Computed values

formula & symmetry & system & functional & volume per atom [A^3/atom] & observed \\
\hline
LaNbO$_6$Sn$_2$ & C2/m & - & AM05 & 15.6 & - \\
CaO$_4$S & F-43m & - & MACE-MPA-0+D3(BJ) (machine-learned potential) & 25.4 & CaO4S (Cmcm): volume 12.71 Å³/atom (diffraction) \\
In2Al3P2As3 & R3m & - & PBEsol+D3 & 23.9 & - \\
Al6P5As & Pm & - & PET-OMAD-S (machine-learned potential) & 20.8 & - \\
Cd2BiCl & P-6m2 & - & RPBE & 35.4 & - \\
GaLi$_2$Ni$_3$ & R-3m & +1% biaxial strain in the (10-10) plane & PET-OMat-S (machine-learned potential) & 13.3 & - \\
zinc-blende SZn & F-43m & +1% biaxial strain in the (001) plane & GGA-PBEsol & 19.4 & unstrained SZn (F-43m): volume 19.84 Å³/atom (diffraction) \\
HCoSe2 & Cmcm & at 2.5 GPa & r²SCAN & 16.0 & - \\
AsNiSe & P2$_1$3 & at 16 GPa & GGA-PBE & 15.0 & AsNiSe (P213) at ambient pressure: volume 16.66 Å³/atom (diffraction) \\
Al$_2$LaO$_6$Sc & P-3m1 & - & SevenNet-0 (machine-learned potential) & 12.0 & - \\
zinc-blende InP & F-43m & -2% biaxial strain in the (001) plane & Vashishta (force field) & 24.8 & unstrained InP (F-43m): volume 25.41 Å³/atom (diffraction) \\
YAlO3 & Imma & -2.25% uniaxial strain along [100] & PET-OMAD-S (machine-learned potential) & 10.0 & unstrained YAlO3 (P63/mmc): volume 12.34 Å³/atom (diffraction) \\